Computed values

| Crystal | Space group | System | expt. | Method | Remark | Result |
|---|---|---|---|---|---|---|
| InGaAl2O6 | R3, no. 146 | tin replacing indium (Sn_In), substituted fraction x = 1/4 | - | DFT-PBE | - | lattice constant a 5.086 Å; lattice constant c 13.50 Å; mean distance from the doped site to its 6 nearest neighbours 2.221 Å; change in volume per atom 0.700 % |
| Mg2ScTa | Pmm2, no. 25 | niobium replacing tantalum (Nb_Ta), 25% Nb doping | - | DFT-PBEsol | - | lattice constant a 2.902 Å; lattice constant b 5.277 Å; lattice constant c 5.258 Å; mean distance from the doped site to its 12 nearest neighbours 3.053 Å; change in volume per atom 0.066 % |
| In5P3Bi2 | I-4m2, no. 119 | - | - | DFT-PBEsol | - | lattice constant a 4.377 Å; lattice constant c 31.22 Å; density 6.024 g/cm³; mean distance to the nearest neighbour 2.644 Å; shortest distance between two atoms 2.591 Å |
| ordered GaP0.5As0.5 | P3m1, no. 156 | - | - | DFT-PBEsol | - | lattice constant a 3.909 Å; lattice constant c 19.34 Å |
| Fe2NiB3 | Cmcm | - | - | DFT-PBEsol | - | lattice constant a 2.848 Å; lattice constant b 22.00 Å; lattice constant c 2.964 Å |
| NiO | Fm-3m, no. 225 | aluminum replacing nickel (Al_Ni), substituted fraction x = 1/16 | - | DFT-PBE | not the ground state | lattice constant a 4.216 Å; mean distance from the doped site to its 6 nearest neighbours 1.946 Å; change in volume per atom 0.260 % |
| HfTaSi | Fmmm, no. 69 | - | - | DFT-PBE | - | lattice constant a 5.159 Å; lattice constant b 8.824 Å; lattice constant c 9.123 Å; density 12.39 g/cm³; mean distance to the nearest neighbour 2.668 Å; shortest distance between two atoms 2.580 Å |
| ordered TaW0.5Mo0.5 | C2/m, no. 12 | bismuth replacing tungsten (Bi_W), 20% Bi doping | - | DFT-PBEsol | - | lattice constant a 5.615 Å; lattice constant b 9.049 Å; lattice constant c 2.826 Å; mean distance from the doped site to its 8 nearest neighbours 2.878 Å; change in volume per atom 2.506 % |
| ordered AlAs0.875Sb0.125 | C2, no. 5 | tin replacing arsenic (Sn_As) (site 1 of 4), 14.3% Sn doping | - | DFT (r2SCAN) | - | lattice constant a 13.00 Å; lattice constant b 5.897 Å; lattice constant c 11.55 Å; mean distance from the doped site to its 4 nearest neighbours 2.643 Å; change in volume per atom 3.538 % |
| LaPd2As2 | I4/mmm | - | - | DFT-PBE | - | lattice constant a 4.351 Å; lattice constant c 10.56 Å; density 8.335 g/cm³; mean distance to the nearest neighbour 2.712 Å; shortest distance between two atoms 2.545 Å |
| ordered Ga1.5Al0.5O3 | Cm, no. 8 | silicon replacing gallium (Si_Ga) (site 3 of 3), substituted fraction x = 1/9 | - | DFT-PBEsol | - | lattice constant a 12.27 Å; lattice constant b 3.005 Å; lattice constant c 5.756 Å; mean distance from the doped site to its 4 nearest neighbours 1.666 Å; change in volume per atom 0.754 % |
| HfGe2TiO8 | Cmmm | V substituting for Ge, 1 in 4 | - | DFT-PBE | - | lattice constant a 6.500 Å; lattice constant b 6.586 Å; lattice constant c 6.014 Å; mean distance from the doped site to its 6 nearest neighbours 1.956 Å; change in volume per atom 0.402 % |
| Ge2Bi2Te5 | Cm, no. 8 | - | Ge2Bi2Te5 (trigonal, P-3m1): density 7.244 g/cm³ (calculated from lattice parameters) | DFT (r2SCAN) | doubtful: the k-mesh, or the interpolation on it, may be too coarse | lattice constant a 13.84 Å; lattice constant b 6.074 Å; lattice constant c 9.790 Å; density 6.582 g/cm³; mean distance to the nearest neighbour 2.847 Å; mean distance from Bi to its 6 nearest neighbours 3.159 Å |
| ThNiIn | P31m, no. 157 | magnesium replacing indium (Mg_In), substituted fraction x = 1/9 | - | DFT (r2SCAN) | - | lattice constant a 7.330 Å; lattice constant c 4.135 Å; mean distance from the doped site to its 12 nearest neighbours 3.090 Å; change in volume per atom -0.206 % |
| ZrCl3 | P63/mcm, no. 193 | titanium replacing zirconium (Ti_Zr), 25% Ti doping | - | PBE+D3(BJ) | - | lattice constant a 6.305 Å; lattice constant c 5.948 Å; mean distance from the doped site to its 6 nearest neighbours 2.462 Å; change in volume per atom -1.804 % |
| chalcopyrite CuBS2 | - | with +0.5% equibiaxial strain parallel to (001) in the ordered crystal's frame | unstrained CuBS2 (I-42d): a = 5.044, c = 8.947 Å (powder X-ray diffraction) | DFT-PBEsol | - | lattice constant a 4.963 Å; lattice constant c 9.004 Å |